trigonal TiSi3C4 [#156]; r2SCAN+rVV10; computed smallest direct gap 1.600 eV
orthorhombic LiC [#71], (100) slab, 7.3 Å thin film; GGA-PBE; valence band maximum below the vacuum level 5.99 eV
RhPbBi [Ima2]; PET-OMAD-S (machine-learned potential); formation energy -0.12 eV/atom
monoclinic CaAs3 [#12]; r²SCAN; volume per atom 23.4 Å3/atom; vs observed: CaAs3 (P-1): volume 22.86 Å³/atom (diffraction)
trigonal HfTa2O6 [#164], (10-10) slab, 12.6 Å thin film; SevenNet-0 (machine-learned potential); γ_surf 0.31 J/m^2
Al3GaN4 [P63mc]; LDA (remark: doubtful: it includes the strain energy of another functional's geometry); E_mix (ref. GaN and AlN, both P63mc) 2.339 meV per atom
CdI2-type anhydrous magnesium chloride, free-standing 2D crystal, 4-layer; MACE-MPA-0+D3(BJ) (machine-learned potential); energy of cleavage 0.21 J/m^2
orthorhombic Lu2YN3 [#71], (010) slab, 9.6 Å thin film; GGA-PBEsol; work function 2.94 eV
rhombohedral BiSbSe2Te [#160], free-standing 2D crystal, 3-layer; PBE+D3(BJ); energy of cleavage 0.42 J/m^2
ZrO2 [Pnma]; SevenNet-0 (machine-learned potential); volume per atom 12.5 Å3/atom; vs observed: ZrO2 (P21/c): volume 11.70 Å³/atom (diffraction)
monoclinic RbSO2F (rubidium fluorosulfite) [#11], (001) slab, 20.4 Å thin film; GGA-PBEsol; nearest-neighbor distance averaged over all atoms 1.830 Å; film thickness t from the outermost nuclear positions 18.70 Å; minimum atomic pair distance r_min 1.478 Å
tetragonal In3PAs2 [#119], neutral arsenic interstitial (As_i), -1.5% biaxial (001) strain, 30-atom supercell, elemental reference states; GGA-PBEsol; energy of formation 2.64 eV